With r²SCAN, we obtain for hexagonal GdTa7O19 (space group No. 188) a computed VBM–CBM gap of 3.74 eV.
With r²SCAN, we obtain for tellurite (TeO2) a volume per atom of 15.9 A^3/atom. In the lab, TeO2 (Pbca) shows a volume of 15.36 Å³/atom (diffraction).
Calculations on monoclinic GeV2MoO10 (space group No. 4) (element: O) with r2SCAN+U yield an O vacancy formation energy E_vac at the surface of 2.71 eV.
Calculations on the rhombohedral Cs2Sn2WN4(0001) surface (space group No. 148) with r2SCAN+rVV10 yield an ionization energy of 1.82 eV.